DFT results

NaAu(SH)₂ (space group #5) / r²SCAN / ΔEf -0.46 eV per atom
Ac2TiGe2O9 (space group I222) / r²SCAN / density 6.97 g/cm^3 / signed distance to the hull of all other phases (positive above) 92 meV atom⁻¹ / cohesive energy of the solid 6.07 eV per atom
Ruddlesden–Popper Li₂SrTa₂O₇ (space group #139) / HSE / calculated Eg 3.72 eV; vs expt.: band gap 3.9 eV (powder, diffuse reflectance)
BaMg2IrH8 (space group P-3m1) / r²SCAN+rVV10, for the best-conducting or the mean polarisation / lowest plasmon energy ħω_p (highest-conductivity or averaged polarization) 1.83 eV
CsLi₃F₄ (space group #190) / r²SCAN / ΔEf -3.05 eV per atom
ThIrPt₂ (space group #123) / r²SCAN / net spin moment 0.00 Bohr magnetons per atom
Be₄B₂C (space group #164) / r²SCAN / net spin moment 0.00 Bohr magnetons per atom
CsLa3O2N2 (space group Cm) / G₀W₀@r²SCAN / lowest direct QP gap from one-shot GW starting from r2SCAN 1.95 eV / direct QP gap minus fundamental QP gap (G_0W_0 from r2SCAN) 0.00 eV
KInCl (space group #129) / r²SCAN+rVV10, from the optical spectrum / intraband plasma energy ħω_p 4.78 eV
dilithium hydrogen phosphate (Li₂HPO₄) (space group #31) / r²SCAN / atomic volume 9.9 Å3/atom
Zr₆TcTe₂ (space group #189) / anisotropic Eliashberg theory in PBEsol / critical temperature within the anisotropic Migdal–Eliashberg formalism 6.4 K
LaCeSi₄ (space group #191) / GGA-PBEsol / electron-phonon resistivity at 300 K along the direction of highest conductivity 23.52 micro-ohm cm / ratio of the largest to the smallest principal resistivity 2.04 / ρph(77 K) from Ziman's resistivity formula 3.68 micro-ohm cm / phonon-limited (1/ρ)(dρ/dT) at T = 300 K 0.39 % per K / electron mean free time in the Drude model at 300 K 11.0 fs / unscreened plasma energy ħω_p calculated with the PBEsol functional 3.96 eV
Rb2HfBr6 (space group P-3m1) / HSE / calculated direct band gap 4.26 eV
LaAgAl₄Ge₂ (space group #166) / GGA-PBEsol / electrical resistivity of a square nanowire 8 nm wide at 300 K 33.1 micro-ohm cm
Ca2GeO4 (space group Pnma) / HSE / calculated Eg 5.46 eV
ScCo₂Si₂ (space group #139) / r²SCAN / electron-phonon resistivity at 300 K 13.9 micro-ohm cm